PBE gives the (111) surface of NiSi2 (space group Fm-3m) (9.3 Å film) (remark: doubtful: it includes the strain energy of another functional's geometry) a surface energy of 1.00 J/m².

PBEsol predicts that the (100) surface of PdPtGe2 (space group Pmn21) (5.5 Å film) has a work function of 4.64 eV.

In the lab, YC2 (I4/mmm) shows a volume of 13.95 Å³/atom (diffraction). PBEsol gives tetragonal yttrium dicarbide a volume of 13.4 Å³ per atom.

PBE+D3(BJ) gives a 2D form of In3GaSe4 (space group Pm, No. 6) (2L) a mean distance to the nearest neighbour of 2.589 Å, a height between the outermost atoms of 13.61 Å and a mean spacing of the layers of 8.245 Å.

HSE06@PBE predicts that GaTeCl (space group Pnnm, No. 58) has a calculated smallest direct gap of 3.094 eV.

HSE06 predicts that Hg2MgSeTe2 (space group I-4m2, No. 119) has a calculated band gap of 0.76 eV.

SevenNet-0 (machine-learned potential) gives SiGe (space group P63mc) a volume of 21.9 Å³ per atom.

PBE predicts that a neutral O vacancy (site 4 of 4) in Lu2TaNbO8 (space group P2) (24-atom cell) has a largest shift of a host atom of 0.209 Å.

PBEsol predicts that the Co3Pd2(110) surface (space group I4/mmm, No. 139) (3.7-Å-thick slab) has a mean distance to the nearest neighbour of 2.355 Å, a distance between the film's outermost nuclei of 1.995 Å and a shortest distance between two atoms of 2.238 Å.

PBE gives the ZrTiSi2(010) surface (space group Pmc2_1, No. 26) (15.5-Å-thick slab) a work function of 3.73 eV.

PBE gives the PdNiGe2(010) surface (space group Pmc2_1, No. 26) (6.0-Å-thick slab) a work function of 4.27 eV.

PBE gives the (0001) surface of Pt2Si3 (space group P63/mmc) (18.1 Å film) a mean distance to the nearest neighbour of 2.459 Å, a distance between the film's outermost nuclei of 16.16 Å and a shortest distance between two atoms of 2.367 Å.

LDA gives SnPtS4 (space group P2/m) a bulk modulus of 54 GPa.

PBE+D3(BJ) gives neutral P_Se in Mg4P2Se (space group P4/mmm, No. 123) (28-atom simulation cell, with respect to the elemental phases) (remark: doubtful: it includes the strain energy of another functional's geometry) a formation energy of 1.70 eV.

MACE-MPA-0 (machine-learned potential) predicts that the (11-20) surface of MgCdSSe (space group P3m1) (16.7 Å film) has a surface energy of 0.35 J/m².

LDA gives a 2D form of indium(II) telluride (InTe) (space group R3m, No. 160) (number of layers: 1) an ionization potential of 5.42 eV.

PBEsol gives the ZrTi2C(11-20) surface (space group P6_3/mmc, No. 194) (7.6-Å-thick slab) a work function of 3.34 eV.

PET-OMat-S (machine-learned potential) gives neutral V_Ga (site 3 of 3) in InGa3P4 (space group R3m, No. 160) (32-atom simulation cell, with respect to the elemental phases) a formation energy of 4.04 eV.

rSCAN predicts that Si4GeC3 (space group P-43m, No. 215) has a calculated band gap of 0.00 eV.

PBEsol predicts that Ge_Al (site 2 of 2) in In2AlN3 (space group P3m1, No. 156) (site fraction 1/6) has a substitution energy of 2.91 eV.

r2SCAN predicts that a neutral S vacancy (site 3 of 4) in Mg8S4Se3Te (space group P3m1) (48-atom cell, from the pure elements) has a formation energy of 4.91 eV.

PBEsol+D3(BJ) predicts that a 2D form of BiSbTe3 (space group R3m, No. 160) (3L) has a calculated smallest direct gap of 0.369 eV.

PBE+D3(BJ) predicts that a 2D form of BiSbSTe2 (space group R3m, No. 160) (2L) has a mean distance to the nearest neighbour of 2.962 Å, a height between the outermost atoms of 16.71 Å and a mean spacing of the layers of 9.768 Å.

PBEsol predicts that a (001) film of Ag2In5 (about 7 Å thick ({210} on the underlying cubic axes), with Sn for the outermost In) has a mean distance to the nearest neighbour of 2.929 Å, a height between the outermost atoms of 5.413 Å and a distance from a replaced site to the nearest atom of the rest of the film of 2.953 Å.

PBE gives the K2PtS2(010) surface (space group Immm, No. 71) (6.9-Å-thick slab) an electron affinity of 2.48 eV.

PBE gives the WRuO4(100) surface (space group Cmmm, No. 65) (13.5-Å-thick slab) a work function of 5.47 eV.

PBEsol gives the θ-Al2Cu(101) surface (space group I4/mcm, No. 140) (9.4-Å-thick slab) a surface energy of 1.33 J/m².

PBEsol predicts that the (111) facet of cesium hexaiodotellurate(IV) (Cs2TeI6) (space group Fm-3m, No. 225) (13.4-Å-thick slab) has a surface energy of 0.06 J/m².

PBEsol predicts that Zn_Ga in Be4ReGa (space group F-43m, No. 216) (site fraction 1/4) has a density of states within about 0.4 eV of the Fermi level of 0.470 states/eV per atom.

HSE06@PBE predicts that the GaAlN2(100) surface (space group Pmn2_1, No. 31) (9.4-Å-thick slab) has a calculated smallest direct gap of 3.745 eV.

PBE predicts that Ti_Hf (next to 3 C and 3 N) in Hf2ZrCN2 (space group P3m1, No. 156) (site fraction 1/8) has a substitution energy of 0.29 eV.

PBE predicts that the MgEu(110) surface (space group Pm-3m, No. 221) (11.3-Å-thick slab) has a surface energy of 0.62 J/m².